Computed values

According to HSE06, La2Be2O5 in C2/c has a theoretical min. direct gap of 5.70 eV and a theoretical SOC-corrected band gap of 5.68 eV.

At the HSE06 level, the rubidium barium plutonium oxide Rb<sub>2</sub>BaPu<sub>3</sub>O<sub>12</sub> in R-3m shows a theoretical min. direct gap of 2.83 eV.

According to HSE06, the sodium lead gallium fluoride NaPbGaF<sub>6</sub> in P312 has a theoretical min. direct gap of 6.49 eV, a theoretical SOC-corrected band gap of 5.76 eV and a theoretical smallest same-k valence-to-conduction gap with SOC of 5.78 eV.

According to HSE06, the rubidium plutonium oxide Rb<sub>5</sub>PuO<sub>6</sub> in C2/m has a theoretical min. direct gap of 3.48 eV.

According to GW (G₀W₀@r2SCAN), the lutetium zirconium oxide Lu<sub>2</sub>ZrO<sub>5</sub> in Cmcm has a theoretical min. direct gap of 6.47 eV, a Z factor at the valence band edge of 0.77, a quasiparticle weight at the conduction band minimum of 0.85, a theoretical SOC-corrected band gap of 6.10 eV and a theoretical smallest same-k valence-to-conduction gap with SOC of 6.30 eV.

According to HSE06, Sr<sub>2</sub>GaGeAs in P2<sub>1</sub>/m has a theoretical min. direct gap of 0.75 eV, a theoretical SOC-corrected band gap of 0.28 eV and a theoretical smallest same-k valence-to-conduction gap with SOC of 0.75 eV.

At the HSE06 level, C<sub>14</sub>H<sub>4</sub>O<sub>6</sub> in P2<sub>1</sub>/c shows a theoretical min. direct gap of 2.50 eV and a theoretical SOC-corrected band gap of 2.48 eV.

At the HSE06 level, Ba2Co9O14 in R-3 shows a theoretical min. direct gap of 3.23 eV.

At the HSE06 level, 21R-SiC in R3m shows a theoretical min. direct gap of 3.95 eV and a theoretical SOC-corrected band gap of 2.73 eV. In the lab, it shows a band gap of 2.86 eV (21R, 4.2 K, indirect, exciton gap (exciton binding energy not added)). In the lab, SiC (3C, F-43m) shows a smallest direct gap of 6.0 eV (298 K).

According to HSE06, LaPoCl in P4/nmm has a theoretical min. direct gap of 0.93 eV, a theoretical SOC-corrected band gap of 0.12 eV and a theoretical smallest same-k valence-to-conduction gap with SOC of 0.12 eV.

At the HSE06 level, Mn3CrP6Te2O24 in P1 shows a theoretical min. direct gap of 3.13 eV and a theoretical SOC-corrected band gap of 2.62 eV.

At the r²SCAN level, demartinite (KSF) shows a theoretical min. direct gap of 8.62 eV. Measurements on K2SiF6 (Fm-3m) find an optical gap of 9.6 eV (powder, 7.3 K, exciton peak in synchrotron VUV luminescence excitation spectrum).